Computed values

Calculations on strontium mercury oxide (SrHgO₂) (R3̄m) with HSE yield a theoretical band gap of 4.0 eV.
Calculations on YInSe3 (R3m) with evGW0 yield a theoretical band gap of 2.0 eV.
With HSE, we obtain for thallium(III) sulfide (Tl₂S₃) (P6₃mc) a theoretical band gap of 0.4 eV.
Calculations on copper gold tantalum telluride (CuAu₂TaTe₄) (P4̄2m) with DD-r2SCANH with spin-orbit coupling yield a theoretical band gap of 1.4 eV.
With HSE, we obtain for Ruddlesden–Popper Ba₃Zr₂O₇ a theoretical band gap of 4.7 eV.
With HSE, we obtain for CsBaBiUO₇ (Imma) a theoretical band gap of 2.6 eV.
With HSE, we obtain for MgZnNbO₂F₃ (Pmn2₁) a theoretical band gap of 2.3 eV.
With r²SCAN, we obtain for ZrNbB₂S (P3m1) a theoretical band gap of 0.0 eV.
With DD-r2SCANH with spin-orbit coupling, we obtain for ZnGa₂GeN₄ (Pmn2₁) a theoretical band gap of 3.7 eV. Experimentally, ZnGa2GeN4 (alloy, P63mc) has a band gap of 3.02 eV.
Calculations on InGeSiP (Pmm2) with DD-RSH-CAM with spin-orbit coupling yield a theoretical band gap of 1.1 eV.
Calculations on hafnium tin oxide (HfSn₃O₈) (P2/m) with evGW0 yield a theoretical band gap of 4.1 eV.
With r²SCAN, we obtain for CuV2S4 (F-43m) a theoretical band gap of 0.1 eV. Experimentally, CuV2S4 (spinel, Fd-3m) has a band gap of 0 eV (a metal, no gap).
Calculations on OsSi2 (Cmce) with QSGW yield a theoretical band gap of 1.4 eV. In the lab, it shows a band gap of 1.4 eV (approximate, from intrinsic conduction, high-temperature resistivity).
With HSE, we obtain for CaNbO3 (Pnma) a theoretical band gap of 0.3 eV.
Calculations on monoclinic calcium ferrate(IV) with HSE yield a theoretical band gap of 0.9 eV.
Calculations on potassium neodymium titanium oxide (KNdTi₂O₆) (Fm3̄m) with HSE (remark: 4f levels left out) yield a theoretical band gap of 3.2 eV.